{"formula": "Zn₂In₂O₅", "sg": "#194", "xc": "GGA-PBEsol", "average volume per atom [Å³ per atom]": 13}
{"formula": "MnTi2HfO6", "sg": "R3", "xc": "GGA-PBEsol", "remark": "doubtful", "average volume per atom [Å³ per atom]": 11}
{"formula": "SnSi₂", "sg": "#119", "xc": "GGA-PBEsol", "average volume per atom [Å³ per atom]": 24}
{"formula": "FePdAs₂Se₂", "sg": "#4", "case": "pressure: 2.5 GPa", "xc": "GGA-PBEsol", "average volume per atom [Å³ per atom]": 16}
{"formula": "NaMgHBr₂", "sg": "#47", "case": "pressure: 0.5 GPa", "xc": "CHGNet 0.3.0 (machine-learned potential)", "average volume per atom [Å³ per atom]": 22}
{"formula": "CaInNH₂", "sg": "#187", "xc": "vdW-DF-cx", "average volume per atom [Å³ per atom]": 20}
{"formula": "Lu2Ge2O5", "sg": "P-3m1", "case": "at 4.5 GPa", "xc": "PET-MAD-S 1.6 (machine-learned potential)", "average volume per atom [Å³ per atom]": 13}
{"formula": "ZrVSiGe", "sg": "#25", "case": "pressure: 2.5 GPa", "xc": "GGA-PBEsol", "average volume per atom [Å³ per atom]": 16}
{"formula": "LiNO3", "sg": "R-3c", "xc": "GGA-PBEsol", "average volume per atom [Å³ per atom]": 9}
{"formula": "A15 Mo₃Ga", "case": "pressure: 3 GPa", "xc": "GGA-PBEsol", "average volume per atom [Å³ per atom]": 15, "lab value": "Mo3Ga (Pm-3n) at ambient pressure: volume = 15.06 Å³/atom (30 K, diffraction)"}
{"formula": "ordered HgS₀.₄Se₀.₄Te₀.₂", "sg": "#44", "xc": "DFT-LDA", "average volume per atom [Å³ per atom]": 28}
{"formula": "WReS2Te2", "sg": "P-6m2", "xc": "PBE+D3(BJ)", "average volume per atom [Å³ per atom]": 21}